DFT results

CoPt2RuSi4 (Pm, #6), at p = 4.5 GPa by r2SCAN meta-GGA → mean atomic volume 13.5 Å3/atom
SbGaN2 (P-4m2) by DFT (PBE) → mean atomic volume 15.1 Å3/atom
CaIn2Se4 (I-4, #82) by DFT (PBEsol) → mean atomic volume 27.9 Å3/atom
CdS4Y2 thiospinel, at p = 1.5 GPa by DFT-LDA → mean atomic volume 23.5 Å3/atom
Ba3Cr2IrO9 (P6_3/mmc, #194) by PBE+U → mean atomic volume 13.5 Å3/atom
O2SnZn (P4mm, #99) by r2SCAN+rVV10 → mean atomic volume 16.7 Å3/atom
NaTe2Tl (I-4m2, #119) by DFT (PBEsol) → mean atomic volume 30.5 Å3/atom
ZrHf7Si8 (Pmmm) by r2SCAN meta-GGA → mean atomic volume 17.6 Å3/atom
N5Nb2Ti3 (R-3m, #166), (10-10) plane strained biaxially by -1.6% by DFT (PBEsol) → mean atomic volume 9.6 Å3/atom
WMoTe4 (P-6m2), -1.5% biaxial strain in the (0001) plane by rev-vdW-DF2 → mean atomic volume 24.8 Å3/atom
ZrTaNbN3 (C2/c) by DFT-LDA → mean atomic volume 10.8 Å3/atom
PbCd2ZnSe4 (P3m1), at 6 GPa by PET-OMAD-S (machine-learned potential) → mean atomic volume 25.8 Å3/atom
Ni3PtSi4 (R3, #146), (0001) plane strained biaxially by -3% by DFT (PBE) → mean atomic volume 12.2 Å3/atom
Al5C3N (P6_3/mmc, #194) by DFT (PBE) → mean atomic volume 11.3 Å3/atom [observed: Al5C3N (P63mc): volume 11.22 Å³/atom (diffraction)]
LuOI (P4/nmm) by PBE+D3(BJ) → mean atomic volume 22.1 Å3/atom [observed: volume 22.80 Å³/atom (293 K, diffraction)]
rocksalt calcium oxide by r2SCAN+D3(BJ) → mean atomic volume 13.7 Å3/atom [observed: volume 13.97 Å³/atom (293 K, diffraction)]